Calculated properties

| formula | space group | system | functional | remark | result | experimental value |
|---|---|---|---|---|---|---|
| perovskite LaPdO3 | - | - | r²SCAN+rVV10 | - | V/N 12.9 Å³ per atom | volume = 12.86 Å³/atom (diffraction) |
| Rb2CaCl4 | I4/mmm | - | DFT-r2SCAN | - | shear modulus μ 10 GPa; modulus of elasticity 25 GPa | - |
| Cd15NiO16 | Im-3m | - | DFT-HSE06 | the magnetic order is undecided | net magnetic moment μ 0.06 μB per atom | - |
| InAsTe | Pnma | - | r²SCAN+rVV10 | - | density ρ 5.78 g/cm³; energy above the convex hull of competing phases 70 meV/atom; E_coh 2.97 eV per atom | InAsTe (cubic): density = 6.1 g/cm³ (calculated from lattice parameter, X-ray diffraction) |
| Rb2WO4 | C2/m | - | r²SCAN+rVV10 | - | compression modulus 30 GPa | - |
| Gd3Al2 | P42/mnm | - | DFT-r2SCAN | - | largest local moment 7.75 μ_B; J_s 2.17 T; abs(P(E_F)) 29 %; ferromagnetic stabilization energy relative to the lowest competing magnetic order 52 meV per magnetic atom | Gd3Al2 (phase not stated): saturation moment per atom = 4.26 μB |
| orthorhombic CaTiO3 | Pnma | - | r²SCAN+U+rVV10 | - | V/N 11.1 Å³ per atom | volume = 11.17 Å³/atom (diffraction) |
| Bi2SbSe3 | P-3m1 | (0001) surface | r²SCAN+D4 | - | surface formation energy 0.13 J m-2 | - |
| Ga4Sb3As | P-43m | Ca_i | a hydrogen-like model (on r²SCAN+rVV10's band mass) | a hydrogen-like estimate | donor ionisation energy (E_C − E_D) 0.01 eV; ionization energy of the deepest defect level, measured from the nearer band edge 0.04 eV | - |
| (112)-oriented WNi6Al surface | P4/mmm | - | DFT-r2SCAN | - | r2SCAN molecular adsorption energy of H2S -0.86 eV | - |
| Ba8AgTa7O16N8 | P4mm | - | DFT-r2SCAN | the magnetic order is undecided | net magnetic moment μ 0.00 μB per atom | - |
| Cr2AlC MAX phase | P63/mmc | neutral V_Al | DFT-PBEsol | - | net magnetic moment of the vacancy supercell relative to the pristine supercell 0.00 μ_B | - |
| (31-1)-oriented Co5Ir2 surface | C2/m | - | RPBE | - | chlorine adsorption energy calculated with the RPBE functional -0.895 eV | - |
| (100)-oriented Cs2HgF4 surface | I4/mmm | - | r²SCAN+rVV10 | - | surface formation energy 0.36 J m-2 | - |
| Sc3RhO | Cmcm | - | DFT-r2SCAN | - | V/N 16.1 Å³ per atom | - |
| L12 Ni3Pt | Pm-3m | (110) surface | DFT-r2SCAN | - | vacuum work function 4.58 eV | - |
| Ca7Bi3N2 | Cmmm | - | DFT-r2SCAN | - | net magnetic moment μ 0.00 μB per atom | - |
| Ni9O10 | P-1 | - | DFT-r2SCAN | - | elongation of the Wulff shape 1.02; flatness of the Wulff polyhedron 1.09; percentage of total facet area from the dominant form in the equilibrium morphology 35 %; area-averaged γ of the equilibrium crystal shape (ECS) 1.09 J m-2; 5 nm particle formation energy -1.034 eV per atom; equilibrium morphology sphericity 0.82 | - |
| Ca2ScGaO5 | Ima2 | - | DFT-HSE06 | - | calculated smallest direct gap 4.51 eV | - |
| kesterite-type Cu2MgSnSe4 | - | - | r²SCAN+rVV10 | - | calculated smallest direct gap 0.27 eV | - |
| rock-salt ScN | - | - | r²SCAN+rVV10 | - | shear modulus μ 172 GPa; modulus of elasticity 408 GPa | - |
| Sr4Al6O12S | I-43m | (310) surface | DFT-r2SCAN | may be polar | surface formation energy 1.43 J m-2 | - |
| Cu2GaBSe4 | I-4 | - | HSEsol | - | calculated smallest direct gap 2.20 eV; calculated electronic band gap E_g with SOC included 2.13 eV; density ρ 5.76 g/cm³; energy above the convex hull of competing phases 10 meV/atom | - |
| LaIn15Sb16 | Cm | - | r²SCAN+rVV10 | - | V/N 35.1 Å³ per atom | - |